{"compound": "NbCrN", "space_group": "P4/nmm", "system": "+1% uniaxial strain along [001]", "method": "r²SCAN+SOC", "volume per atom [Å³/atom]": 11.2, "observed": "unstrained NbCrN (P4/nmm): volume 11.36 Å³/atom (diffraction)"}
{"compound": "ordered Ge0.25Si0.75", "space_group": "P2/m", "method": "optB86b-vdW", "computed VBM–CBM gap [eV]": 0.47}
{"compound": "ordered Hf0.25Ti0.75C", "space_group": "Pm-3m", "method": "DFT-PBEsol", "compression modulus [GPa]": 258}
{"compound": "K2LiNaSSe", "space_group": "Pmm2", "method": "DFT (LDA)", "ΔE_mix vs. P4mm K2Li2SSe and P4mm K2Na2SSe [meV per atom]": 27.75}
{"compound": "S5TeTi2W", "space_group": "P3m1", "system": "keeping the WMo2S5Te lattice", "method": "r²SCAN+D3(BJ)", "net magnetic moment μ [Bohr magnetons per atom]": 0.07}
{"compound": "Cd3InAlS6", "space_group": "R3m", "system": "on the lattice of Zn3InAlS6", "method": "r²SCAN+D3(BJ)", "remark": "without LO-TO splitting", "highest-frequency Γ mode without LO–TO splitting [1/cm]": 445}
{"compound": "Ag2MgSe4Si", "space_group": "I-42m", "system": "uniaxially strained by +3% along [001]", "method": "DFT-HSE06", "min. optical phonon freq. at Γ (imag. as negative) [1/cm]": 43.97}
{"compound": "Ag3S2Te2V", "space_group": "Cmm2", "method": "mBEEF", "remark": "doubtful", "electron effective mass [m₀]": 3.53}
{"compound": "Mg2Zn3Se4Te", "space_group": "R3m", "system": "-3.6% uniaxial strain along [1-100], other dimensions held", "method": "DFT-HSE06", "remark": "without LO-TO splitting", "highest-frequency Γ mode without LO–TO splitting [1/cm]": 351}
{"compound": "SrMgZn", "space_group": "P4/nmm", "method": "DFT (LDA)", "E_form [eV per atom]": -0.14}
{"compound": "ordered GaP0.25Sb0.75", "space_group": "Cm", "system": "-2.4% (001) biaxial strain, out-of-plane dimension fixed", "method": "CHGNet 0.3.0 (machine-learned potential)", "remark": "without LO-TO splitting", "highest-frequency Γ mode without LO–TO splitting [1/cm]": 283}
{"compound": "C2Hf3N2Ta", "space_group": "Cmmm", "method": "DFT-HSE06", "computed VBM–CBM gap [eV]": 0.00}
{"compound": "CrO2Sb2Se3", "space_group": "I4/mmm", "method": "DFT-HSE06", "average DOS within approximately ±0.2 eV of the Fermi level [states/eV per atom]": 0.392, "electron spin polarization in an energy window around E_F [%]": 13.80, "largest local spin magnetic moment μ_spin [μB]": 3.162}
{"compound": "Ca2Pd3Au", "space_group": "R-3m", "method": "DFT-r2SCAN", "bulk resistivity at room temperature [uOhm cm]": 12.3}
{"compound": "intermetallic VPd", "space_group": "Pmma", "method": "HSE12", "volume per atom [Å³/atom]": 13.7}
{"compound": "BaHOBr", "space_group": "P3m1", "method": "DFT-PBEsol", "highest Γ-point phonon frequency of the simulation cell [1/cm]": 3589}